{"formula": "La2PbZrO6", "sg": "R-3", "xc": "PBE", "average electron effective mass [m0]": 2.25}
{"formula": "diplatinum silicide", "sg": "#189", "case": "+1.5% [1-100] uniaxial strain", "xc": "PBEsol", "V/N [Å3/atom]": 14.4, "experiment": "unstrained Pt2Si (I4/mmm): volume = 15.49 Å³/atom (diffraction)"}
{"formula": "LaSnSbTe4", "case": "freestanding sheet", "xc": "revTPSS", "remark": "doubtful", "ionization potential (IP) [eV]": 6.14}
{"formula": "Ni2In-type rubidium sulfide", "xc": "GLLB-SC", "calculated lowest direct bandgap [eV]": 5.333}
{"formula": "ordered In0.25Ga0.75Sb", "sg": "#160", "xc": "LDA", "frequency of the lowest Γ-point optical mode (negative values denote imaginary frequencies) [cm⁻¹]": 30.78}
{"formula": "AlGa4InN6", "sg": "#8", "xc": "GFN1-xTB (tight binding)", "Debye temperature from elastic constants [K]": 413.8}
{"formula": "BaB2ZrO6", "sg": "#148", "case": "under biaxial strain of +2% in the (0001) plane", "xc": "optB88-vdW", "remark": "doubtful", "hole effective mass (harmonic mean over directions) [m0]": 2.250}
{"formula": "Al3CuNiRh", "sg": "#99", "xc": "PET-OMat-S (machine-learned potential)", "frequency of the lowest Γ-point optical mode (negative values denote imaginary frequencies) [cm⁻¹]": 113.7}
{"formula": "ordered Ge0.75Si0.25", "sg": "#186", "case": "under biaxial strain of -0.8% in the (0001) plane", "xc": "MACE-MPA-0 (machine-learned potential)", "ΔE vs. the undeformed cell [meV per atom]": 1.566, "average in-plane stress (tensile positive) [GPa]": -1.410}
{"formula": "ScGaSi2O7", "sg": "#5", "xc": "PBEsol", "remark": "doubtful: it includes the strain energy of another functional's geometry", "E_f [eV/atom]": -2.81}
{"formula": "ordered Sn0.75Si0.25O2", "sg": "#71", "xc": "rigid-ion Morse (force field)", "V/N [Å3/atom]": 11.1}
{"formula": "FePSe3", "sg": "#148", "case": "under 6 GPa", "xc": "PBEsol", "remark": "doubtful", "electronic DOS in a window of about ±0.2 eV centered on the Fermi energy [states/eV per atom]": 0.472}
{"formula": "Nb2TaZrN4", "sg": "#166", "case": "under 8 GPa", "xc": "PBE+rVV10L", "electronic DOS in a window of about ±0.2 eV centered on the Fermi energy [states/eV per atom]": 0.380}
{"formula": "CdNi2O4", "sg": "Fd-3m", "case": "no spin", "xc": "WC", "remark": "doubtful: it includes the strain energy of another functional's geometry", "ΔE relative to the ferromagnetic (FM) start [meV per Ni atom]": 84.71}
{"formula": "ordered BaHf0.5Zr0.5O3", "sg": "#123", "case": "+2.25% [001] uniaxial strain", "xc": "PBE", "ΔE vs. the undeformed cell [meV per atom]": 5.831, "σ_uniaxial (tensile > 0) [GPa]": 5.247}
{"formula": "ordered Ga0.6Al0.4P0.8As0.2", "sg": "#8", "case": "+3% [001] uniaxial strain", "xc": "PET-MAD-S 1.6+D3(BJ) (machine-learned potential)", "V/N [Å3/atom]": 20.9}
{"formula": "AlGaInP3", "sg": "#8", "case": "-0.5% [010] uniaxial strain", "xc": "GFN1-xTB (tight binding)", "V/N [Å3/atom]": 23.0}
{"formula": "Sc2InN3", "sg": "P-3m1", "case": "-2% biaxial strain in the (10-10) plane", "xc": "PBEsol", "remark": "without LO-TO splitting", "ω_max(Γ) [cm⁻¹]": 650}
{"formula": "aluminum arsenide", "case": "under biaxial strain of -3% in the (001) plane", "xc": "r2SCAN", "volumetric mass density [g/cm3]": 3.827, "avg. NN distance rNN [Å]": 2.432, "minimum first-shell coordination distance d_min of Al [Å]": 2.432, "maximum first-shell bond length around aluminum [Å]": 2.432, "out-of-plane strain ε⊥ for the (001) orientation [%]": 2.772, "experiment": "unstrained AlAs (zincblende, F-43m): density = 3.76 g/cm³ (calculated from lattice parameter)"}
{"formula": "2H-gallium antimonide", "case": "-1.5% uniaxial deformation along [11-20], cell otherwise fixed", "xc": "PBEsol", "avg. NN distance rNN [Å]": 2.625, "minimum first-shell coordination distance d_min of Ga [Å]": 2.625, "maximum first-shell bond length around gallium [Å]": 2.647}
{"formula": "chalcopyrite CuGaS2", "sg": "I-42d", "case": "+2.4% biaxial strain in the (100) plane", "xc": "r2SCAN", "remark": "doubtful", "ΔE vs. the undeformed cell [meV per atom]": 6.480}
{"formula": "Rh3Ti", "sg": "#221", "xc": "PET-OMAD-S (machine-learned potential)", "V/N [Å3/atom]": 13.7, "experiment": "volume = 13.96 Å³/atom (diffraction)"}
{"formula": "CoMoTi", "sg": "#46", "case": "under biaxial strain of +2.4% in the (100) plane", "xc": "PBEsol", "maximum first-shell bond length around molybdenum [Å]": 3.201, "out-of-plane strain ε⊥ for the (100) orientation [%]": -2.028}
{"formula": "yttrium tantalate", "sg": "#14", "xc": "AM05", "remark": "doubtful: it includes the strain energy of another functional's geometry", "E_f [eV/atom]": -3.21, "experiment": "YTaO4 (M' monoclinic, P2/c): formation enthalpy = -2067 kJ/mol (powder, 298 K, oxide melt solution calorimetry with literature oxide enthalpies)"}
{"formula": "Gd2Co3OsGe4", "sg": "P-4m2", "xc": "PBE+U", "cell length a [Å]": 4.093, "length of lattice vector c [Å]": 10.05}
{"formula": "B3 aluminum phosphide", "case": "under biaxial strain of +1.6% in the (110) plane, other dimensions fixed", "xc": "PBE", "frequency of the lowest Γ-point optical mode (negative values denote imaginary frequencies) [cm⁻¹]": 406.9, "average high-frequency dielectric constant": 8.222, "directionally averaged long-wavelength refractive index": 2.867, "experiment": "unstrained AlP (F-43m): electronic permittivity = 7.54; unstrained AlP (zincblende, F-43m): refractive index = 3 (298 K)"}
{"formula": "Co5Y2Si4", "sg": "#64", "xc": "PBE", "largest atomic spin magnetic moment [μ_B]": 0.000}
{"formula": "vanadyl phosphate", "sg": "#12", "xc": "PBE", "remark": "doubtful: it includes the strain energy of another functional's geometry", "E_f [eV/atom]": -2.14, "experiment": "VPO5 (phase not stated): formation enthalpy = -1658.5 kJ/mol, or -2.4556 eV/atom (298 K)"}
{"formula": "La2PdNiGa4", "sg": "Amm2", "xc": "PET-OMat-S (machine-learned potential)", "frequency of the lowest Γ-point optical mode (negative values denote imaginary frequencies) [cm⁻¹]": 52.86}
{"formula": "potassium aluminum molybdate", "sg": "#164", "case": "under 1.5 GPa", "xc": "PBE", "calculated lowest direct bandgap [eV]": 3.935}
{"formula": "RhRu3", "sg": "#187", "case": "under biaxial strain of -1.5% in the (0001) plane", "xc": "r2SCAN", "remark": "without LO-TO splitting", "ω_max(Γ) [cm⁻¹]": 262}
{"formula": "HfZr2SiO8", "sg": "Amm2", "xc": "PBEsol", "calculated lowest direct bandgap [eV]": 3.526}